Simulation summary

| formula | symmetry | case | method | remark | result | expt. |
|---|---|---|---|---|---|---|
| Cs2BaSnBr5Cl | Amm2 | - | DFT (PBEsol) | - | ρ 3.721 g/cc; mean nearest-neighbor separation 3.067 angstrom; cell parameter a 5.968 angstrom; b lattice parameter 12.06 angstrom; length of lattice vector c 11.87 angstrom; ⟨d⟩ from the Ba site to its 6 NNs 3.099 angstrom | - |
| B4Sb2AsP | P-42m | - | DFT (PBE) | - | ρ 5.273 g/cc; mean nearest-neighbor separation 2.096 angstrom; cell parameter a 4.968 angstrom; length of lattice vector c 5.010 angstrom; ⟨d⟩ from the B site to its 4 NNs 2.161 angstrom | - |
| BaZrO3 | I4/m | - | DFT (r2SCAN) | - | ρ 5.312 g/cc; mean nearest-neighbor separation 2.096 angstrom; cell parameter a 13.10 angstrom; length of lattice vector c 4.029 angstrom; ⟨d⟩ from the Zr site to its 4 NNs 2.029 angstrom | BaZrO3 (cubic, Pm-3m): density 6.26 g/cm³ (theoretical (X-ray) density) |
| AgInSTe | P1 | ordered, space group P1, 58% unlike pairs | DFT (PBE) | - | ρ 5.318 g/cc; mean nearest-neighbor separation 2.605 angstrom; cell parameter a 7.536 angstrom; b lattice parameter 7.544 angstrom; length of lattice vector c 8.842 angstrom | - |
| Mn2PBr | P3m1 | - | DFT (PBEsol) | not the ground state | ρ 4.807 g/cc; mean nearest-neighbor separation 2.320 angstrom; cell parameter a 3.415 angstrom; length of lattice vector c 7.549 angstrom; ⟨d⟩ from the Br site to its 4 NNs 2.576 angstrom | - |
| TiNbC2 | P4/mmm | - | DFT (PBEsol) | - | ρ 6.518 g/cc; mean nearest-neighbor separation 2.182 angstrom; cell parameter a 3.102 angstrom; length of lattice vector c 4.364 angstrom; ⟨d⟩ from the Nb site to its 6 NNs 2.189 angstrom | - |
| Hf5Nb3C8 | P4mm | - | DFT (PBEsol) | - | ρ 11.17 g/cc; mean nearest-neighbor separation 2.244 angstrom; cell parameter a 3.219 angstrom; length of lattice vector c 18.17 angstrom | - |
| ordered PbS0.75Te0.25 | R-3m | - | DFT (r2SCAN) | - | ρ 7.659 g/cc; mean nearest-neighbor separation 3.030 angstrom; cell parameter a 4.323 angstrom; length of lattice vector c 42.30 angstrom; ⟨d⟩ from the Pb site to its 6 NNs 3.058 angstrom | - |
| CaCo2S4 | Fd-3m | - | DFT (r2SCAN) | - | ρ 3.682 g/cc; mean nearest-neighbor separation 2.356 angstrom; cell parameter a 10.11 angstrom; ⟨d⟩ from the S site to its 4 NNs 2.386 angstrom | - |
| ZnZrF6 | Fm-3m | - | DFT (PBE) | - | ρ 3.319 g/cc; mean nearest-neighbor separation 2.027 angstrom; cell parameter a 8.151 angstrom; ⟨d⟩ from the Zn site to its 6 NNs 2.052 angstrom | - |
| MnGe2 | I4/mcm | - | DFT (PBE) | - | ρ 7.488 g/cc; mean nearest-neighbor separation 2.549 angstrom; cell parameter a 5.952 angstrom; length of lattice vector c 5.012 angstrom; ⟨d⟩ from the Ge site to its 15 NNs 2.936 angstrom | - |
| YAlSi2O7 | C2 | - | DFT (PBE) | - | ρ 3.815 g/cc; mean nearest-neighbor separation 1.714 angstrom; cell parameter a 6.562 angstrom; b lattice parameter 8.326 angstrom; length of lattice vector c 4.602 angstrom; ∠(a, c) of the conventional cell 100.4 deg | - |
| TaN | P63/mmc | - | DFT (PBEsol) | - | ρ 15.23 g/cc; mean nearest-neighbor separation 2.222 angstrom; cell parameter a 2.892 angstrom; length of lattice vector c 5.866 angstrom; ⟨d⟩ from the Ta site to its 6 NNs 2.222 angstrom | a = 3.048, c = 4.918 Å (diffraction); TaN (ε, hexagonal B35): density 14.3 g/cm³ |
| CuInTe2 | C2/m | - | DFT (PBE) | - | ρ 7.088 g/cc; mean nearest-neighbor separation 2.870 angstrom; cell parameter a 7.195 angstrom; b lattice parameter 4.143 angstrom; length of lattice vector c 7.226 angstrom; ∠(a, c) of the conventional cell 109.4 deg | CuInTe2 (chalcopyrite, I-42d): density 6.1 g/cm³ |
| Li2NbSbO6 | R-3 | - | DFT (PBE) | - | ρ 4.994 g/cc; mean nearest-neighbor separation 1.987 angstrom; cell parameter a 5.195 angstrom; length of lattice vector c 13.85 angstrom; ⟨d⟩ from the Sb site to its 6 NNs 2.005 angstrom | - |
| rock-salt LaN | Fm-3m | +1.2% uniaxial strain along [001] | DFT (PBEsol) | - | ρ 6.990 g/cc; mean nearest-neighbor separation 2.615 angstrom; shortest bond length from N to its first coordination sphere 2.615 angstrom; maximum distance from N to its first-shell neighbors 2.656 angstrom; average lateral strain -0.334 % | unstrained LaN (cubic, Fm-3m): density 6.73 g/cm³ (298 K) |
| Pb2TiRuO6 | I4/m | - | DFT (PBE) | - | ρ 8.737 g/cc; mean nearest-neighbor separation 2.125 angstrom; cell parameter a 5.606 angstrom; length of lattice vector c 7.974 angstrom; ⟨d⟩ from the Pb site to its 12 NNs 2.811 angstrom | - |
| ZnSnO2 | P4mm | - | PBE+D3(BJ) | - | ρ 5.375 g/cc; mean nearest-neighbor separation 2.069 angstrom; cell parameter a 3.872 angstrom; length of lattice vector c 4.452 angstrom; ⟨d⟩ from the Zn site to its 4 NNs 2.017 angstrom | - |
| NaPt3C | P6/mmm | - | DFT (r2SCAN) | - | ρ 14.04 g/cc; mean nearest-neighbor separation 2.239 angstrom; cell parameter a 5.588 angstrom; length of lattice vector c 5.423 angstrom; ⟨d⟩ from the C site to its 6 NNs 2.121 angstrom | - |
| InSb-I | - | ε_[001] = +2%, uniaxial | DFT (PBE) | - | ρ 5.409 g/cc; mean nearest-neighbor separation 2.868 angstrom; shortest bond length from Sb to its first coordination sphere 2.868 angstrom; maximum distance from Sb to its first-shell neighbors 2.868 angstrom; average lateral strain -0.665 % | unstrained InSb (F-43m): density 5.78 g/cm³ (300 K) |
| HfMoN2 | Pmm2 | - | DFT (PBEsol) | - | ρ 11.78 g/cc; mean nearest-neighbor separation 2.197 angstrom; cell parameter a 2.851 angstrom; b lattice parameter 2.942 angstrom; length of lattice vector c 5.084 angstrom; ⟨d⟩ from the Hf site to its 6 NNs 2.234 angstrom | - |
| TiS2 | P-3m1 | - | PBE+D3(BJ) | - | ρ 3.457 g/cc; mean nearest-neighbor separation 2.410 angstrom; cell parameter a 3.360 angstrom; length of lattice vector c 5.501 angstrom; minimum distance from Ti to any other atom 2.410 angstrom | density 3.22 g/cm³ (hexagonal), a = 3.4, c = 5.69 Å (CdI2 type) |
| SnTi3O8 | P3m1 | - | DFT (PBE) | - | ρ 2.084 g/cc; mean nearest-neighbor separation 1.821 angstrom; cell parameter a 6.035 angstrom; length of lattice vector c 9.860 angstrom; ⟨d⟩ from the Sn site to its 4 NNs 1.937 angstrom | - |
| Sr2ZrTiO6 | Fm-3m | - | DFT (PBEsol) | - | ρ 5.292 g/cc; mean nearest-neighbor separation 2.135 angstrom; cell parameter a 8.016 angstrom; ⟨d⟩ from the Sr site to its 4 NNs 2.835 angstrom | - |
| CsH2PO3Te | Cm | - | DFT (PBEsol) | - | ρ 3.748 g/cc; mean nearest-neighbor separation 1.599 angstrom; cell parameter a 6.779 angstrom; b lattice parameter 6.526 angstrom; length of lattice vector c 7.042 angstrom; ∠(a, c) of the conventional cell 103.8 deg | - |
| breithauptite (NiSb) | - | - | DFT (PBE) | - | ρ 8.493 g/cc; mean nearest-neighbor separation 2.608 angstrom; cell parameter a 3.971 angstrom; length of lattice vector c 5.168 angstrom; ⟨d⟩ from the Ni site to its 8 NNs 2.620 angstrom | density 8.23 g/cm³ (breithauptite, specific gravity), a = 3.942, c = 5.155 Å (breithauptite, niccolite type, 298 K, X-ray diffraction) |
| FeZnSn8 | C222 | - | DFT (PBE) | - | ρ 7.262 g/cc; mean nearest-neighbor separation 2.724 angstrom; cell parameter a 6.525 angstrom; b lattice parameter 11.58 angstrom; length of lattice vector c 6.480 angstrom; ⟨d⟩ from the Fe site to its 8 NNs 2.708 angstrom | - |
| Cu2SnTe3 | Cc | - | DFT (r2SCAN) | - | ρ 6.057 g/cc; mean nearest-neighbor separation 2.607 angstrom; cell parameter a 7.500 angstrom; b lattice parameter 12.97 angstrom; length of lattice vector c 7.517 angstrom; ∠(a, c) of the conventional cell 109.5 deg | Cu2SnTe3 (cubic, F-43m): density 6.23 g/cm³ |
| AgCuSn | I4mm | - | DFT (PBEsol) | - | ρ 9.347 g/cc; mean nearest-neighbor separation 2.739 angstrom; cell parameter a 3.513 angstrom; length of lattice vector c 8.355 angstrom; ⟨d⟩ from the Sn site to its 14 NNs 3.034 angstrom | - |
| TiTaGe2 | P4/mmm | - | DFT (PBE) | - | ρ 9.460 g/cc; mean nearest-neighbor separation 2.797 angstrom; cell parameter a 2.952 angstrom; length of lattice vector c 7.536 angstrom; ⟨d⟩ from the Ge site to its 12 NNs 2.859 angstrom | - |
| SnC | P63mc | - | DFT (PBE) | - | ρ 6.619 g/cc; mean nearest-neighbor separation 2.199 angstrom; cell parameter a 3.591 angstrom; length of lattice vector c 11.74 angstrom; ⟨d⟩ from the Sn site to its 4 NNs 2.200 angstrom | - |
| Ga4Al2N3As3 | P3m1 | - | DFT (PBEsol) | - | ρ 5.063 g/cc; mean nearest-neighbor separation 2.125 angstrom; cell parameter a 3.582 angstrom; length of lattice vector c 17.70 angstrom; average Ga-site bond length (first coordination sphere) 2.151 angstrom | - |